rigid-ion Morse (force field) run on SrGd2NiO5 (Immm, #71) finished: shear modulus (Hill average) = 48.79 GPa, Young's modulus (Hill average) = 127.1 GPa, Poisson's ratio (Hill average) = 0.303, longitudinal speed of sound in a polycrystal = 4.935 km/s, transverse speed of sound in a polycrystal = 2.625 km/s, elastic Debye temperature = 361.5 K
r2SCAN+D3(BJ) run on C10H8Cl2AgI2N2 (P-1, #2), -2.4% biaxial strain in the (001) plane finished: longest distance from Cl to its first shell of neighbours = 2.669 Å, strain normal to the (001) plane = 1.585 %
rVV10 run on C8H8ClNO6 (P-1, #2), at 4 GPa (remark: doubtful) finished: hole mass (harmonic mean over directions) = 3.117 m_e
GGA-PBEsol run on MnCo2Ge (Fm-3m, #225) finished: lattice constant a = 5.653 Å, density = 9.025 g/cm³, mean distance to the nearest neighbour = 2.448 Å, shortest distance from Ge to its first shell of neighbours = 2.448 Å, longest distance from Ge to its first shell of neighbours = 2.448 Å [measured: a = 5.75 Å (L2_1)]
HSE12s run on FeCu12In3 (P4/mmm, #123), +1.5% uniaxial strain along [100] finished: calculated band gap = 0.00 eV
mTASK run on Ca3MgTe4O16 (C2, #5) finished: calculated smallest direct gap = 3.484 eV
rMS-RPBEl run on Hf6SnBi2 (P-62c, #190) finished: density of states within about 0.4 eV of the Fermi level = 0.654 states/eV per atom
PET-OMat-S (machine-learned potential) run on IrCo6Ni5 (Cmmm, #65), +3% uniaxial strain along [001] finished: energy relative to the unstrained cell = 5.679 meV/atom, uniaxial stress, positive in tension = 5.560 GPa
HSE12 run on Sc3CP (Cmcm) finished: volume = 16.5 Å³ per atom
r²SCAN run on CaSiSeO6 (P312, #149) finished: formation energy = -2.13 eV per atom
MS-PBEl run on NbIr4Al (F-43m, #216) finished: volume = 15.6 Å³ per atom
evGW@r2SCAN run on 1T-HfSe2 (P-3m1, #164), +3.38% shear strain between [11-20] and [1-100] finished: calculated smallest direct gap = 2.434 eV [measured: unstrained HfSe2 (1T, P-3m1): smallest direct gap = 2.02 eV (reflectivity)]
r²SCAN run on MgSn3O4 (I4mm, #107), on the lattice of CdSn3O4 finished: calculated smallest direct gap = 2.136 eV
HSE06+BSE run on SrCdF4 (Cmcm, #63) finished: binding energy of the lowest direct exciton = 1.359 eV, energy of the lowest bright exciton = 4.236 eV, refractive index at 589 nm with excitons = 1.542
HSE06+D3(BJ) run on C8H12N4 (P-1), at 2 GPa finished: calculated smallest direct gap = 4.817 eV
BLYP run on 1T-PtSe2 (P-3m1, #164) finished: reflectance at 589 nm = 58.23 %, refractive index at 589 nm = 3.851, extinction coefficient at 589 nm = 3.654, refractive index at 193 nm = 1.627, extinction coefficient at 193 nm = 1.748
r²SCAN run on WNbSi4C6 (P3m1, #156) finished: volume = 11.4 Å³ per atom
r2SCAN+D3(BJ) run on OsHBr2Cl4 (C2/m, #12) finished: net magnetic moment = 0.38 μB per atom
BEEF-vdW run on Cs2ReF2I4 (I4/mmm, #139) finished: formation energy = -1.45 eV per atom
GGA-PBEsol run on Ag2InGaSeTe3 (Cm, #8), Cm order with 67% unlike pairs finished: volume = 29.9 Å³ per atom
revTPSS run on Co4N (Pm-3m) finished: volume = 10.0 Å³ per atom
PET-OMAD-S (machine-learned potential) run on Pt7Ge (Fm-3m) finished: formation energy = -0.15 eV per atom
GGA-PBEsol run on Hg6SSeTe4 (P3m1) finished: formation energy = -0.13 eV per atom
GGA-PBEsol run on CrPt4RhP (P4/mmm) finished: formation energy = -0.31 eV per atom
TPSS run on MnCoPtAl (F-43m, #216), +0.5% biaxial strain in the (110) plane finished: net magnetic moment = 1.25 μB per atom
PET-OMat-S (machine-learned potential) run on VNi3Se4 (P-42m, #111), -1% biaxial strain in the (001) plane finished: volume = 19.3 Å³ per atom
r2SCAN+D3(BJ) run on C20H10N2 (P-1, #2), at 1.5 GPa (remark: without LO-TO splitting) finished: highest zone-center phonon frequency = 3238 cm⁻¹
r²SCAN run on L12 Fe3Ge, +2% uniaxial strain along [001] finished: net magnetic moment = 1.97 μB per atom [measured: unstrained Fe3Ge (cubic, Pm-3m): saturation moment per atom = 1.65 μB]
HSE06+D3 run on B2S2O9 (C2, #5), at 6 GPa finished: calculated band gap = 9.56 eV
HSE06+D3 run on PTeF3 (Pmn2_1, #31), at 8 GPa finished: mean electron effective mass = 0.75 electron masses
SCAN+rVV10 run on RbCuWO4 (I-4, #82), -3% biaxial strain in the (001) plane finished: calculated smallest direct gap = 2.241 eV
r²SCAN run on ZrRuCoAl (F-43m, #216) finished: volume = 14.5 Å³ per atom